Computed values

| compound | space group | case | experimental value | theory | remark | result |
|---|---|---|---|---|---|---|
| ceria (ceric oxide) | Fm-3m | at 2.5 GPa | CeO2 (cubic fluorite, Fm-3m) at ambient pressure: highest zone-centre phonon 464 cm⁻¹ (ceramic, 300 K, Raman scattering) | GGA-PBEsol | without LO-TO splitting | maximum zone-center phonon frequency (no LO-TO splitting) 444 1/cm |
| ZnCu | Pm-3m | on the lattice of AuZn | unstrained ZnCu (Pm-3m): shear modulus 36.9 GPa (298 K, Hill average of single-crystal elastic constants, ultrasonic), C12 109.7 GPa (single crystal); unstrained ZnCu (bcc): Young's modulus 98.067 GPa (polycrystal); unstrained ZnCu (bcc, Pm-3m): C11 129.1 GPa (single crystal, ordered) | GGA-PBEsol | - | D(E) averaged from about 0.2 eV below to about 0.2 eV above E<sub>F</sub> 0.280 states/eV per atom; mean Fermi speed 13.10 10⁵ m/s; isotropic shear modulus μ (Hill approximation) 14.62 GPa; Young's modulus E in the Hill approximation 38.54 GPa; C<sub>11</sub> 37.90 GPa; C<sub>12</sub> 33.99 GPa |
| defect chalcopyrite HgGa2Te4 | I-4 | - | - | DFT-LDA | - | electron effective mass m* 0.26 m₀ |
| B1 beryllium monoxide | - | - | BeO (P63mc): formation enthalpy -143.1 kcal/mol (298 K) | GGA-PBEsol | - | ΔH<sub>f</sub> -2.4 eV atom⁻¹ |